DFT results

Ba7Bi2AsO2 (I4/mmm)
functional: r2SCAN+rVV10
cell volume per atom: 34 Å³/atom

K2SnCl2F4 (I4/mmm)
functional: DFT-r2SCAN
cell volume per atom: 23 Å³/atom

Cl6 Co1 Cs1 Y1 (C2)
functional: r2SCAN+U+rVV10
cell volume per atom: 32 Å³/atom

Ac2 Ba1 O6 Rb3 (C2/m)
functional: DFT-r2SCAN
cell volume per atom: 22 Å³/atom

Ir2 Mg3 Pt1 Y3 (P-62m)
functional: DFT-r2SCAN
cell volume per atom: 21 Å³/atom

BaCuInSe3 (Cmcm)
functional: r2SCAN+rVV10
cell volume per atom: 25 Å³/atom

In (Fmmm)
functional: DFT-r2SCAN
cell volume per atom: 27 Å³/atom
experiment: In (I4/mmm): volume 25.49 Å³/atom (diffraction)

CdS (P42/mnm)
functional: r2SCAN+rVV10
cell volume per atom: 26 Å³/atom
experiment: CdS (F-43m): volume 24.81 Å³/atom (diffraction)

B2 KCl (Pm-3m)
functional: r2SCAN+rVV10
cell volume per atom: 26 Å³/atom
experiment: KCl (Fm-3m): volume 31.08 Å³/atom (298 K, diffraction)

Ni1 P1 Si1 Zr1 (P4/nmm)
functional: DFT-r2SCAN
cell volume per atom: 15 Å³/atom

TiOsGe (Ima2)
functional: DFT-r2SCAN
cell volume per atom: 15 Å³/atom

Ba2 Ge4 Sn1 Zn3 (P-4m2)
functional: DFT-r2SCAN
cell volume per atom: 23 Å³/atom